First-principles data

Calculations on the (110) surface of Mg4GaSn5 (P4/mmm) (4.7 Å film) with DFT-PBEsol yield a work function of 4.16 eV. Calculations on a Taᵢ (q = 0) center in Ta₂Mo₂Se₅Te₃ (P3m1, #156) (36-atom host supercell) with r2SCAN+rVV10 (remark: doubtful: the cells may differ in a second way, such as a distortion that only some of them made, so their differences needn't come from the stated change) yield a D(E) averaged from about 0.4 eV below to about 0.4 eV above EF of 0.348 states/eV per atom, a M_tot per cell of 0.000 μ_B and a largest atomic spin magnetic moment of 0.000 μ_B. Experiment gives CuCNS (R3m) a = 3.857, c = 16.449 Å (3-layer polytype, powder X-ray diffraction). Calculations on beta-CuCNS (R3m, #160) with DFT-HSE06 yield a cell parameter a of 3.889 Å and a unit-cell parameter c of 16.41 Å. Calculations on La₆IrSn₂ (P6̄2m, #189) with DFT-HSE06 yield a D(E) averaged from about 0.2 eV below to about 0.2 eV above EF of 1.035 states/eV per atom. Calculations on a Ga_Al center in V₇Al (R3̄m, #166) (substitution level 1/4) with DFT-PBEsol yield a D(E) averaged from about 0.4 eV below to about 0.4 eV above EF of 1.298 states/eV per atom. With DFT-HSE06, we obtain for a Sn_Hf center in Ti₃HfCN₃ (Pm3̄m, #221) (substitution level 1/4) a D(E) averaged from about 0.4 eV below to about 0.4 eV above EF of 0.313 states/eV per atom. With DFT-r2SCAN, we obtain for Sn₃Cd₂S₅ (C2/m, #12) a volume per atom of 23.0 Å³ per atom. With DFT-HSE06, we obtain for a (101̄0)-oriented surface of SrNi₃Ge₂ (P6₃/mmc, #194) (3.5 Å thick film) (remark: doubtful: it includes the strain energy of another functional's geometry) a surface energy of 1.61 J/m^2. Calculations on a (010)-oriented surface of PdAuAg₄ (C2/m, #12) (4.1 Å thick film) with PET-OMat-S (machine-learned potential) yield a surface energy of 0.96 J/m^2. With DFT-PBEsol, we obtain for a (010)-oriented surface of CoPTe (Pca2₁, #29) (17.4 Å thick film) a surface energy of 0.81 J/m^2. With DFT-PBEsol, we obtain for ScZrTe (P4/nmm) a D(E) averaged from about 0.4 eV below to about 0.4 eV above EF of 0.714 states/eV per atom. Calculations on a Ti_Sn center in tetragonal tin monoxide (substitution level 1/16) with DFT-HSE06 (remark: doubtful: the k-mesh, or the interpolation on it, may be too coarse) yield a M_tot per cell of 0.500 μ_B. With DFT-PBEsol, we obtain for a (100)-oriented surface of YCuS₂ (Pnma, #62) (13.3 Å thick film) an ionisation energy of 5.45 eV. With DFT-r2SCAN, we obtain for a Mn_Ta center in TaAl₂ (Pnma, #62) (substitution level 1/8) a cell parameter a of 5.654 Å, a b of 3.834 Å, a unit-cell parameter c of 8.786 Å, an average nearest-neighbor distance at the 12-coordinate dopant site of 2.813 Å and a volume change per atom of -0.804 %. Calculations on Ag substituting for Pt in PtCu3 (Pm-3m) (1 in 8) with HSE12s yield a D(E) averaged from about 0.4 eV below to about 0.4 eV above EF of 0.201 states/eV per atom. With DFT-r2SCAN, we obtain for Ni9Al2Ge (P4/mmm) a cell parameter a of 3.528 Å and a unit-cell parameter c of 10.60 Å. With r2SCAN+SOC, we obtain for a Vac_N (q = 0) center (site 2 of 4) in Zr₈N₇ (C2/m, #12) (30-atom host supercell) a D(E) averaged from about 0.4 eV below to about 0.4 eV above EF of 0.346 states/eV per atom. Calculations on the (10-10) surface of La3Au2Ag3 (P-62m) (19.3 Å film) with DFT-PBEsol yield a surface energy of 1.17 J/m^2. Calculations on a (112̄0)-oriented surface of U₂PN₂ (P3̄m1, #164) (3.7 Å thick film) with DFT (LDA) (remark: doubtful: it includes the strain energy of another functional's geometry) yield a surface energy of 1.88 J/m^2. With DFT-PBEsol, we obtain for a (110) slab of TiMoGe₄ (film thickness ~8 Å, plane indexed on the ordered lattice, Al replacing the outermost Ge atoms) a ⟨dNN⟩ of 2.545 Å, a distance between the outermost atomic planes of 7.987 Å and a nearest-neighbor distance between a substituted site and the rest of the film of 2.479 Å. With DFT-HSE06, we obtain for CuRu₂PtZn (C2/c, #15) a D(E) averaged from about 0.4 eV below to about 0.4 eV above EF of 0.665 states/eV per atom and an enthalpy of mixing ΔH_mix from the C2/c end members Cu₃PtZn and Ru₃PtZn of 135.6 meV atom⁻¹. With DFT-HSE06, we obtain for Ag substituting for Si in hexagonal diamond Si (P63/mmc) (1 in 48) a largest atomic spin magnetic moment of 0.075 μ_B. With OFR2, we obtain for a (100)-oriented surface of LaYCrN₄ (P2₁/m, #11) (10.5 Å thick film) an ionisation energy of 5.06 eV. With WC, we obtain for a (110)-oriented surface of L10 CoNi (P4/mmm, #123) (8.6 Å thick film) a calculated electronic band gap of 0.00 eV.